{"formula": "C44H28", "sg": "#2", "xc": "r²SCAN+rVV10", "volume [Å³/atom]": 9, "observed": "volume 9.61 Å³/atom (103 K, diffraction)"}
{"formula": "TaGeAs", "sg": "#129", "xc": "DFT (r2SCAN)", "volume [Å³/atom]": 17}
{"formula": "MgTi2Pt9", "sg": "#123", "xc": "DFT (r2SCAN)", "volume [Å³/atom]": 15}
{"formula": "SmBiO4", "sg": "#15", "xc": "DFT (r2SCAN)", "volume [Å³/atom]": 14}
{"formula": "La3ScMg2", "sg": "#65", "xc": "DFT (r2SCAN)", "volume [Å³/atom]": 32}
{"formula": "Zr2Ru5InB2", "sg": "#127", "xc": "DFT (r2SCAN)", "volume [Å³/atom]": 14}
{"formula": "Co5Zn", "sg": "C2/m", "xc": "DFT (r2SCAN)", "volume [Å³/atom]": 11}
{"formula": "Sr2Sc2O5", "sg": "P4/mmm", "xc": "DFT (r2SCAN)", "volume [Å³/atom]": 14}